Simulation summary

Within optPBE-vdW, ferroelectric LiTaO3 in R3c (external pressure of 5 GPa) is found to have a volume of 10.4 Å³ per atom. Experimentally, LiTaO3 (R3c) at ambient pressure has a volume of 10.57 Å³/atom (293 K, diffraction). Within BLYP, Hf5BN4 in I4/m is found to have a volume of 12.6 Å³ per atom. Within PBEsol, Sr2PdAg in R3m is found to have a volume of 33.9 Å³ per atom. Within PET-OMat-S (machine-learned potential), NbMo4Si in Amm2 (+2% uniaxial strain along [001]) is found to have a volume of 15.7 Å³ per atom. Within PBEsol, CdSiBi2 in I-42d (+1% uniaxial strain along [100]) is found to have a volume of 33.1 Å³ per atom. chalcopyrite BeGeN2 (+1.6% (001) biaxial strain) was studied in LDA, where its volume equals 9.2 Å³ per atom. Within PBEsol, NaRb2TeF in P4/mmm is found to have a volume of 29.3 Å³ per atom. Within HSE06, Zn7S5Te2 in R3m is found to have a volume of 22.4 Å³ per atom.